| Crystal | Symmetry | Theory | Remark | B/G | Longitudinal sound velocity [km/s] | Shear sound velocity [km/s] | Debye-averaged speed of sound [km/s] | Debye temperature (ΘD) [K] | Minimum lattice thermal conductivity [W/m·K] | expt. |
|---|---|---|---|---|---|---|---|---|---|---|
| triclinic V2Mg2O7 | - | r2SCAN meta-GGA | - | 1.99 | 6.68 | 3.66 | 4.08 | 530 | 1.5 | - |
| Zn17Yb2 | R-3m | r2SCAN meta-GGA | metallic, and in good metals electrons carry most of the heat | 1.76 | 4.30 | 2.44 | 2.71 | 324 | 0.82 | - |
| Re2Hf | P63/mmc | r2SCAN meta-GGA | metallic, and in good metals electrons carry most of the heat | 3.40 | 4.65 | 2.14 | 2.41 | 278 | 0.75 | Debye temperature = 294 K (calorimetric, low-temperature specific heat) |
| PdMo3N | Cmmm | r2SCAN meta-GGA | metallic, and in good metals electrons carry most of the heat | 2.18 | 6.71 | 3.58 | 4.00 | 500 | 1.4 | - |
| Cr4Ga2CN | P-3m1 | r2SCAN meta-GGA | metallic, and in good metals electrons carry most of the heat | 1.36 | 6.53 | 3.97 | 4.39 | 577 | 1.6 | - |
| InAuPt2Mg2La3 | Amm2 | r2SCAN meta-GGA | metallic, and in good metals electrons carry most of the heat | 2.82 | 3.56 | 1.75 | 1.96 | 202 | 0.47 | - |
| RuNb3Hf2 | P63/mmc | r2SCAN meta-GGA | metallic, and in good metals electrons carry most of the heat | 2.65 | 4.91 | 2.46 | 2.76 | 308 | 0.77 | - |
| FeNbSb | F-43m | r2SCAN meta-GGA | - | 2.01 | 5.87 | 3.21 | 3.58 | 412 | 1.0 | mean speed of sound = 3.473 km/s (polycrystal, 300 K, ultrasonic pulse-echo), Debye temperature = 375 K (polycrystal, calorimetric, C/T vs T² fit below 11 K) |
| As2Se3 | C2/m | r2SCAN+rVV10 | - | 1.38 | 3.23 | 1.96 | 2.16 | 223 | 0.48 | As2Se3 (amorphous): longitudinal speed of sound = 2.25 km/s, transverse speed of sound = 1.29 km/s (290 K), Debye temperature = 144 K (low-temperature limit) |
| AgCrGeS3 | Cmcm | r2SCAN meta-GGA | - | 2.15 | 4.45 | 2.38 | 2.66 | 294 | 0.71 | - |
| olivine-type Ca2SiSe4 | - | r2SCAN+rVV10 | - | 2.39 | 4.15 | 2.15 | 2.40 | 236 | 0.51 | - |
| LaSe2S | Cmcm | r2SCAN+rVV10 | metallic, and in good metals electrons carry most of the heat | 1.78 | 4.09 | 2.32 | 2.58 | 266 | 0.58 | - |
| GaLaO2S | P4mm | r2SCAN meta-GGA | - | 2.09 | 5.62 | 3.04 | 3.39 | 394 | 0.99 | - |
| Fe4VNb | F-43m | r2SCAN meta-GGA | metallic, and in good metals electrons carry most of the heat | 1.72 | 5.67 | 3.24 | 3.60 | 456 | 1.2 | - |
| MoVSe2S2 | P-6m2 | r2SCAN+rVV10 | metallic, and in good metals electrons carry most of the heat | 1.52 | 4.11 | 2.43 | 2.69 | 300 | 0.70 | - |
| IrSrO4 | Cmc21 | r2SCAN meta-GGA | - | 2.41 | 4.92 | 2.54 | 2.85 | 358 | 1.0 | - |